Q: What does PBEsol give for Mg$_{5}$ZnO$_{6}$ in Cmmm, no. 65 (P = 8 GPa)?
A: The hole mass (harmonic mean over directions) is 0.798 m_e.

Q: What does PBE give for CdFeTe2 in P-4m2 (+2% biaxial strain in the (001) plane)?
A: The lattice constant a is 4.554 Å, the lattice constant c is 6.129 Å, the density is 5.532 g/cm³, the mean distance to the nearest neighbour is 2.691 Å, the shortest distance from Te to its first shell of neighbours is 2.631 Å and the longest distance from Te to its first shell of neighbours is 2.870 Å.

Q: What does PBEsol give for PdNiSi2 in P4mm (at 3 GPa)?
A: The volume is 12 Å³/atom.

Q: What does PBE give for AlGaO$_{3}$ in R32, no. 155?
A: The volume is 9 Å³/atom.

Task: estimate the PET-MAD-S 1.6 (machine-learned potential) result for wurtzite ZnSe in P6$_{3}$mc, no. 186 (+1.5% (0001) biaxial strain, out-of-plane dimension fixed).
Answer: energy relative to the unstrained cell 4.444 meV/atom and mean in-plane stress, positive in tension 2.021 GPa

Q: What does PET-OMat-S (machine-learned potential) give for WVN2 in P3m1?
A: The elastic constant C44 is 231.5 GPa, the Poisson's ratio (Hill average) is 0.228, the longitudinal speed of sound in a polycrystal is 7.605 km/s, the transverse speed of sound in a polycrystal is 4.512 km/s and the elastic Debye temperature is 702.0 K.

Task: estimate the PBE result for VP$_{2}$O$_{7}$ in P2$_{1}$, no. 4.
Answer: largest spin moment on one atom 0.792 μB

Q: What does PET-OMat-S (machine-learned potential) give for AuGa$_{2}$ in P4/mmm, no. 123 (remark: without LO-TO splitting)?
A: The top optical phonon is 248 cm-1.

Task: estimate the PBEsol result for ordered Ba$_{0.5}$Ca$_{0.5}$Sb$_{2}$ in Pm, no. 6.
Answer: density of states within about 0.2 eV of the Fermi level 0.275 states/eV per atom

Q: What does PBEsol give for BeBr$_{2}$ in P3$_{1}$21, no. 152?
A: The volume is 25 Å³/atom.
Experimentally, BeBr2 (Ibam) has a volume of 26.77 Å³/atom (diffraction).

Q: What does r2SCAN+rVV10 give for Cd2SeTe in R3m?
A: The theoretical band gap is 0.6 eV.

Task: estimate the PBE result for Al$_{2}$O$_{3}$ in R3m, no. 160 (+0.8% axial strain in the [0001] direction).
Answer: mean transverse strain -0.123 %

Task: estimate the MACE-MPA-0+D3(BJ) (machine-learned potential) result for chalcopyrite CuInSe$_{2}$ (uniaxially strained by -3% along [001], zero transverse strain).
Answer: energy relative to the unstrained cell 5.319 meV/atom and uniaxial stress, positive in tension -2.367 GPa

Q: What does HSE06 give for ordered GaP$_{0.5}$As$_{0.5}$ in P3m1, no. 156?
A: The theoretical smallest direct gap is 1.349 eV.
In experiments on GaP0.5As0.5 (alloy, F-43m), the smallest direct gap is 2.04 eV (polycrystal, 1e+17 carriers per cm³, 300 K, electroreflectance).

Q: What does LDA give for hexagonal diamond (C) (P = 4 GPa)?
A: The hole mass (harmonic mean over directions) is 0.463 m_e.
Experiment gives C (diamond, Fd-3m) at ambient pressure a hole mass of 0.75 m_e (300 K, density-of-states).

Task: estimate the PBE+D3(BJ) result for ZnSiN2 in P-6m2.
Answer: lattice constant a 3.139 Å, lattice constant c 5.408 Å, density 4.370 g/cm³ and mean distance to the nearest neighbour 1.812 Å

Q: What does PBE give for Ge$_{3}$Hf$_{3}$N$_{8}$ in P-6, no. 174?
A: The theoretical smallest direct gap is 1.499 eV.

Q: What does AM05 give for ZrN in P63/mmc (+1% uniaxial strain along [0001])?
A: The density of states within about 0.2 eV of the Fermi level is 0.275 states/eV per atom.

Task: estimate the PBEsol result for PdIn in Pm-3m, no. 221.
Answer: density of states within about 0.2 eV of the Fermi level 0.348 states/eV per atom, mean Fermi velocity 10.45 10⁵ m/s, shear modulus (Hill average) 33.58 GPa, Young's modulus (Hill average) 93.12 GPa, elastic constant C11 157.2 GPa and elastic constant C12 127.0 GPa

Q: What does PBEsol give for Y2PdZnSn4 in P4/mmm?
A: The density of states within about 0.2 eV of the Fermi level is 0.429 states/eV per atom.

Q: What does PBEsol give for In3GaP4 in Pmm2 (+3% biaxial strain in the (001) plane, other dimensions held)?
A: The mean electron mass is 0.04 m_e.

Task: estimate the PBE result for Fe$_{4}$PtNi$_{3}$ in Cmmm, no. 65.
Answer: energy of formation -0.1 eV/atom

Q: What does PBE+D3(BJ) give for MoSSe in P-6m2, no. 187 ((0001) in-plane biaxial strain of +2%) (remark: without LO-TO splitting)?
A: The top optical phonon is 445 cm-1.
Measurements on MoSSe (Janus 2H-type monolayer, P3m1) find a highest zone-centre phonon of 441 cm⁻¹ (monolayer, 298 K, Raman).

Task: estimate the PBE result for YbReMnSb$_{2}$ in P3m1, no. 156 (uniaxially strained by +1.5% along [0001], zero transverse strain) (remark: 4f moments left out).
Answer: density of states within about 0.2 eV of the Fermi level 0.490 states/eV per atom, spin polarisation near the Fermi level 50.49 %, largest spin moment on one atom 2.579 μB, energy relative to the unstrained cell 1.442 meV/atom and uniaxial stress, positive in tension 1.461 GPa

Q: What does MACE-MPA-0 (machine-learned potential) give for Sc$_{2}$InGaS$_{6}$ in P-6m2, no. 187?
A: The lowest optical phonon at the zone centre (negative if imaginary) is -149.6 cm⁻¹.

Q: What does PBE give for PtCdPb in P-42m, no. 111?
A: The density of states within about 0.4 eV of the Fermi level is 0.442 states/eV per atom.

Q: What does LAK give for ordered Mg$_{0.75}$Zn$_{0.25}$O in P4/mmm, no. 123?
A: The energy relative to the Pmmm structure is 1.77 meV/atom.

Q: What does rVV10 give for WReS$_{4}$ in P-6m2, no. 187 (P = 1 GPa)?
A: The volume is 18 Å³/atom.

Q: What does PBE give for a 2D sheet of ordered GeS$_{0.5}$Se$_{0.5}$ (isotropic in-plane strain of -2%) (remark: doubtful)?
A: The ionization energy is 4.0 eV.

Q: What does PBEsol give for ordered Ga$_{0.25}$Al$_{0.75}$N in Pm, no. 6 ((001) in-plane biaxial strain of +1.5%)?
A: The static permittivity is 9.

Q: What does PW91 give for Sc$_{3}$InB in Pm-3m, no. 221 (lattice fixed to that of Sc$_{3}$InN)?
A: The density of states within about 0.2 eV of the Fermi level is 0.919 states/eV per atom.

Q: What does PET-OMAD-S+D3(BJ) (machine-learned potential) give for In$_{4}$Al$_{2}$B$_{2}$Sb$_{3}$As$_{5}$ in P1, no. 1?
A: The volume is 24 Å³/atom.